Computed values

PBEsol+SOC predicts that SnSi3C4 in P-43m has a hole mass (harmonic mean over directions) of 0.602 m_e. DFT-PBEsol gives orthorhombic TiGeO4 in Cmmm a lattice constant a of 6.403 Å, a lattice constant b of 6.429 Å, a lattice constant c of 2.894 Å, a density of 5.144 g/cm³ and a mean distance to the nearest neighbour of 1.912 Å. SevenNet-l3i5 (machine-learned potential) gives tetragonal Sc2AgCuCl8 in P-4 a shear modulus (Hill average) of 1.81 GPa, a Young's modulus (Hill average) of 4.81 GPa, an elastic constant C11 of 6.32 GPa, an elastic constant C12 of 2.22 GPa, an elastic constant C13 of 5.42 GPa and an elastic constant C33 of 10.96 GPa. revPBE gives orthorhombic Co2RuPtSi8 in Pmm2 (remark: doubtful: it includes the strain energy of another functional's geometry) a formation energy of -0.35 eV per atom. DFT-PBEsol predicts that cubic strontium zirconate in Pm-3m has a volume of 14.1 Å³ per atom. Measurements on SrZrO3 (Pnma) find a volume of 13.79 Å³/atom (diffraction). DFT-r2SCAN predicts that Ba2TiSnO6 in Fm-3m (at 6 GPa) has a volume of 13.0 Å³ per atom. rigid-ion Morse (force field) predicts that orthorhombic Sn3SiO8 in Immm (remark: without LO-TO splitting) has a highest zone-center phonon frequency of 932 cm⁻¹. DFT-PBEsol gives rhombohedral CdZnAsCl in R3m (at 2 GPa) a volume of 24.0 Å³ per atom.